DFT results

Ag₅Al intermetallic (P4/mmm, tetragonal) (+1.5% axial strain in the [100] direction) was studied in PBEsol, where its average volume per atom equals 16.4 A^3/atom.
Within PBEsol, vacancy-ordered double perovskite Rb2PtBr6 (Fm-3m) is found to have an average volume per atom of 30.9 A^3/atom.
indium gallium aluminum phosphide (InGaAl₂P₄) (Cm, monoclinic) (under biaxial strain of -3% in the (001) plane) was studied in PBEsol, where its average volume per atom equals 20.8 A^3/atom.
Within r2SCAN, MgZnSi2Sb3P (P1) is found to have an average volume per atom of 26.3 A^3/atom.
Within LDA, TaNbCu₃Al₃ intermetallic (P4mm, tetragonal) is found to have an average volume per atom of 14.2 A^3/atom.
platinum zinc germanide (PtZn₂Ge) (P6₃/mmc, hexagonal) was studied in r²SCAN+SOC, where its average volume per atom equals 15.8 A^3/atom.
Hg₃SSe₂ (Cmc2₁, orthorhombic) was studied in SOGGA11, where its average volume per atom equals 31.3 A^3/atom.
Within PBEsol, Ti₃W₅ intermetallic (Cmmm, orthorhombic) is found to have an average volume per atom of 15.5 A^3/atom.
lanthanum nickel phosphide (LaNi₂P₂) (I4/mmm, tetragonal) was studied in HSE06, where its average volume per atom equals 15.1 A^3/atom. Measurements on it find a volume of 15.47 Å³/atom (diffraction).
Within PBEsol, TiSc₂GeO₇ (Cm, monoclinic) is found to have an average volume per atom of 12.7 A^3/atom.
Within PET-MAD-S 1.6 (machine-learned potential), Fr₅HF₄ (I4/m, tetragonal) is found to have an average volume per atom of 30.2 A^3/atom.
Cd2Hg5Te7 (R3m) was studied in Stillinger-Weber (force field), where its average volume per atom equals 33.8 A^3/atom.
Within r²SCAN+rVV10, MgTiRuIr (F-43m) (-1% biaxial strain in the (111) plane) is found to have an average volume per atom of 14.3 A^3/atom.
Within LDA, AlTaSeCl₄ (C2, monoclinic) is found to have an average volume per atom of 23.4 A^3/atom.
NbAuZn intermetallic (Cmcm, orthorhombic) was studied in PBEsol, where its average volume per atom equals 16.6 A^3/atom.
Within PBEsol, TiTa₂W₅ intermetallic (I4/mmm, tetragonal) is found to have an average volume per atom of 16.0 A^3/atom.